Computed values

* rhombohedral Cs3Au3SbAs (R3m, No. 160): HSE06 hybrid DFT theoretical band gap 1.8 eV
* tetragonal aluminum chromium selenide (Al2CrSe4) (P4_2/mnm, No. 136): HSE06 hybrid DFT theoretical band gap 2.8 eV
* cubic double perovskite Sr2CrNbO6: HSE06 hybrid DFT theoretical band gap 3.3 eV [measured: band gap = 2.36 eV (diffuse reflectance)]
* tetragonal strontium lutetium niobium oxide (Sr2LuNbO6) (I4mm, No. 107): r2SCAN meta-GGA theoretical band gap 3.4 eV
* monoclinic cobalt scandium chloride (CoSc4Cl5) (C2/m, No. 12): HSE06 hybrid DFT theoretical band gap 0.9 eV
* cubic lithium silver telluride (Li3AgTe2) (Pn-3m, No. 224): HSE06 hybrid DFT theoretical band gap 1.9 eV
* orthorhombic cesium copper hafnium telluride (Cs2Cu2HfTe4) (C222, No. 21): HSE06 hybrid DFT theoretical band gap 2.0 eV
* monoclinic sodium manganese oxide (NaMnO2) (P2_1/c, No. 14): DFT (PBE) theoretical band gap 1.8 eV
* NiPd3Be (P4mm): r2SCAN meta-GGA theoretical band gap 0.0 eV
* monoclinic potassium chromium fluoride (KCr2F6) (P2_1/c, No. 14): HSE06 hybrid DFT theoretical band gap 3.0 eV
* orthorhombic Cr2Mo3O12: r²SCAN+U theoretical band gap 2.9 eV
* rhombohedral AlU3O6(OH)6 (R-3, No. 148): r²SCAN+U theoretical band gap 2.4 eV
* trigonal barium erbium oxide (Ba3Er4O9) (P3, No. 143): r2SCAN meta-GGA (remark: 4f levels left out) theoretical band gap 3.9 eV
* Li2SiTeO6 (Pnn2): HSE06 hybrid DFT theoretical band gap 4.9 eV
* elpasolite-type Cs2KAgF6: HSE06 hybrid DFT theoretical band gap 3.1 eV
* rhombohedral Bi3AlTeCl4 (R-3m, No. 166): r²SCAN+rVV10 theoretical band gap 1.5 eV